With DFT-r2SCAN, we obtain for Hg₂Zn₃SSe₄ in R3m a computed lowest direct bandgap of 0.405 eV.
Calculations on RbK₂Cu₃Bi₂ in R3̄m with DFT-PBEsol yield a hole conductivity effective mass (directional harmonic mean) of 0.506 m_e, a Hill-averaged shear modulus GH of 11.26 GPa, a Young's modulus (Voigt–Reuss–Hill average) of 28.54 GPa, a single-crystal elastic constant C11 of 34.58 GPa and a single-crystal elastic constant C12 of 13.48 GPa.
With DFT-PBEsol, we obtain for TaCo₃ in I4/mmm a volume per atom of 11.6 Å^3/atom. In the lab, TaCo3 (Pm-3m) shows a volume of 12.36 Å³/atom (diffraction).
Calculations on AlAsSiS in P3m1 with rev-vdW-DF2 yield a formation energy per atom of -0.53 eV/atom.
Calculations on La2C2N4O in C2/c with r2SCAN+rVV10 yield a computed lowest direct bandgap of 3.874 eV.
Calculations on Ba6MgAg in I4/mmm with HSE03 yield a volume per atom of 52.8 Å^3/atom.
Calculations on In3Al2P5 in P4/mmm with DFT-PBEsol yield a volume per atom of 20.1 Å^3/atom.
Calculations on BaFeRhO₆ in P312 (at 3 GPa) with PBEsol+DMFT yield a largest local d moment surviving at long times in the paramagnet of 2.289 μ_B and a max. d-shell μ_inst of 2.732 μ_B.